DFT-LDA gives InAl2As3 (Imm2) (+2% uniaxial strain along [001], other dimensions held) an orientationally averaged effective hole mass (harmonic average) of 0.160 mₑ, a ΔE vs. the undeformed cell of 3.021 meV atom⁻¹ and a uniaxial stress σ (positive in tension) of 2.011 GPa. DFT-LDA gives Nb5Mo4 (P-3m1) a density of electronic states g(E) within roughly 0.2 eV on either side of the Fermi level of 0.627 states/eV per atom. DFT (PBEsol) predicts that Pb5CdSeTe5 (P3m1) ((0001) biaxial strain, ε = -0.8%) has a calculated band gap of 0.43 eV. DFT-LDA predicts that Na4C4P3N (Pmm2) (remark: doubtful: it includes the strain energy of another functional's geometry) has a ΔE vs. Fmm2 order of -20.48 meV atom⁻¹. PET-OMAD-S (machine-learned potential) predicts that Ag2Ge3 (P6_3/mmc) has a cell volume per atom of 19.4 Å3/atom. PBEsol+D3(BJ) predicts that BiAsSe3 (P2_1/m) (remark: doubtful: it includes the strain energy of another functional's geometry) has a formation energy of -0.15 eV atom⁻¹. r2SCAN meta-GGA gives LaAu (Pm-3m) a bulk modulus B0 of 72 GPa. DFT (PBEsol) gives Na2ScTiO4 (P2/m) a cell volume per atom of 11.1 Å3/atom. MVS gives Ru2VO6 (P4_2/mnm) (lattice fixed to that of Ta2VO6) a density of electronic states g(E) within roughly 0.4 eV on either side of the Fermi level of 0.831 states/eV per atom. DFT (PBEsol) predicts that NiPt3Te4 (Fmmm) has a density of electronic states g(E) within roughly 0.2 eV on either side of the Fermi level of 0.175 states/eV per atom. HSE06 hybrid DFT predicts that FePt2 (I4_1/amd) (ferromagnetic (110) planes stacked antiferromagnetically) has a density of electronic states g(E) within roughly 0.4 eV on either side of the Fermi level of 0.453 states/eV per atom, a maximum local spin moment of 3.691 μ_B and an E − EFM (reference started ferromagnetic) of 162.1 meV per Fe atom. r2SCAN meta-GGA gives Pb4HgS5 (I4/mmm) a cell volume per atom of 26.0 Å3/atom. DFT-LDA gives SrScAgTe3 (Cmcm) (remark: doubtful: it includes the strain energy of another functional's geometry) an energy difference ΔE with respect to the P21/m phase of 30.39 meV atom⁻¹. r2SCAN+D3(BJ) gives CH7N7O4 (Pc) a cell volume per atom of 8.9 Å3/atom. As measured, it has a volume of 9.59 Å³/atom (293 K, diffraction). MACE-MPA-0 (machine-learned potential) predicts that HfCrAl6 (P4/mmm) has a cell volume per atom of 15.7 Å3/atom. r2SCAN meta-GGA predicts that Sr2GaP2O8F2 (P2_1/c) ((001) biaxial strain, ε = +0.75%) (remark: without LO-TO splitting) has an ω_max(Γ) of 1063 cm-1. rVV10 gives GeH2Br2 (C2/c) a calculated band gap of 3.47 eV. rev-vdW-DF2 predicts that Pt3SeS3Te2 (P3m1) (P3m1 order with 33% unlike pairs) has a cell volume per atom of 20.3 Å3/atom. r2SCAN meta-GGA gives CuAl2-type AgIn2 a density ρ of 8.323 g/cm^3, a nearest-neighbor distance averaged over all atoms of 2.930 Å and a longest Ag–X distance (X = first-shell neighbor) of 2.961 Å. DFT-LDA predicts that Ca2Ge4Se3S3 (P2/m) has a cell volume per atom of 21.3 Å3/atom. PET-OMat-S+D3(BJ) (machine-learned potential) predicts that MgCu2SiTe4 (I-42m) has a bulk modulus B0 of 54 GPa. r2SCAN meta-GGA gives UPt4Cu (F-43m) a cell volume per atom of 17.1 Å3/atom. r2SCAN meta-GGA gives TaNi6Sb (P4/mmm) a formation energy of -0.20 eV atom⁻¹. PBEsol+DMFT gives Cu2Cr3NbS8 (R-3m) a largest local d moment surviving at long times in the paramagnet of 3.063 μ_B and an instantaneous d-shell moment (maximum over sites) of 3.303 μ_B.